Within GGA-PBEsol, CuGeO2 in Cmc21 (remark: doubtful: it relaxed to a cell whose proportions differ from the given one's by over 8%) is found to have a volume of 11.6 Å³/atom.
InGa4Sb5 in I-4 was studied in GGA-PBE (remark: doubtful: it includes the strain energy of another functional's geometry), where its E_f equals -0.15 eV atom⁻¹.
Within PBE+U, manganese orthotellurate in R-3 (ε_biax = +2% in the (0001) plane) (remark: not the ground state) is found to have a total magnetic moment per atom of 1.50 μ_B/atom.
Cd7SSe3Te3 in Cm was studied in vdW-DF-cx, where its D(E) averaged from about 0.4 eV below to about 0.4 eV above EF equals 0.321 states/eV per atom.
Within PW91, LiBiO2 in I41/amd is found to have a volume of 14.0 Å³/atom. In experiments on LiBiO2 (Ibam), the volume is 14.51 Å³/atom (diffraction).
ordered HgSe0.25Te0.75 in P-43m (-3.6% axial strain in the [111] direction) was studied in SevenNet-0+D3(BJ) (machine-learned potential), where its E_strain equals -5.276 meV per atom and its uniaxial stress (tension positive) equals -0.627 GPa.
Within GGA-PBE, Cs2PbHgBr6 in P4/mmm (remark: doubtful) is found to have a D(E) averaged from about 0.2 eV below to about 0.2 eV above EF of 0.024 states/eV per atom.
TiTaC2 in R-3m ([11-20], [0001] shear strain component = +5.4%) was studied in GGA-PBEsol, where its mean NN distance equals 2.129 angstrom, its d_min(Ti–first shell) equals 2.118 angstrom and its longest center-to-vertex distance in the Ti coordination polyhedron equals 2.231 angstrom.
Within PBE+D3, beta-silicon carbide is found to have a volume of 10.5 Å³/atom. Measurements on SiC (F-43m) find a volume of 10.35 Å³/atom (diffraction).
Within PW91, ordered Si0.5Ge0.5 in P-3m1 (remark: doubtful: the gap is so narrow that the bands may be crossed or inverted) is found to have a theoretical E_gap of 0.02 eV. In the lab, Si0.5Ge0.5 (alloy, amorphous) shows an optical gap of 1.45 eV (film, hydrogenated a-Si,Ge:H, about 50 at.% Ge, glow discharge, Tauc plot).
Within LDA, LaZn in Pm-3m is found to have an incompressibility of 56 GPa.
Si2CGe in Cm (uniaxial [100] strain of +3%, laterally clamped) was studied in LDA, where its D(E) averaged from about 0.4 eV below to about 0.4 eV above EF equals 0.195 states/eV per atom.
TiReS2Te2 in P-6m2 was studied in MS2 (remark: doubtful: it includes the strain energy of another functional's geometry), where its E_f equals -0.56 eV atom⁻¹.
In2Ga4As5Sb in P3m1 (+2% axial strain in the [11-20] direction) was studied in HSE06 (remark: doubtful: the step to a band edge, which was taken from another method's bands, may not hold here), where its theoretical E_gap equals 0.00 eV.
Within LDA, rock-salt indium phosphide is found to have a D(E) averaged from about 0.2 eV below to about 0.2 eV above EF of 0.536 states/eV per atom, a mean magnitude of the group velocity on the Fermi surface of 7.659 10⁵ m/s, an isotropic shear modulus μ (Hill approximation) of 41.78 GPa, an isotropic Young's modulus in the Voigt–Reuss–Hill (VRH) scheme of 108.2 GPa and a relative energy vs. the sphalerite-type polymorph of 171.2 meV per atom. In the lab, InP (F-43m) shows a shear modulus of 33 GPa and a Young's modulus of 89 GPa.
Pb5C4Ge in R3m was studied in LAK, where its D(E) averaged from about 0.2 eV below to about 0.2 eV above EF equals 0.172 states/eV per atom.